DFT results

Compound  Symmetry  Case  Method  Volume per atom [Å3/atom]  experiment
L21 MnCo2Si  -  -  MACE-MPA-0 (machine-learned potential)  11.0  volume = 11.09 Å³/atom (diffraction)
AuAlSSe  Pmn2_1  -  WC  19.4  -
BaSrTi2O6  Fm-3m  under uniaxial strain of -1% in the [110] direction  DFT (PBE)  12.6  -
SnGeSe2  Pmc2_1  (001) in-plane biaxial strain of -1.5%  rev-vdW-DF2  24.7  -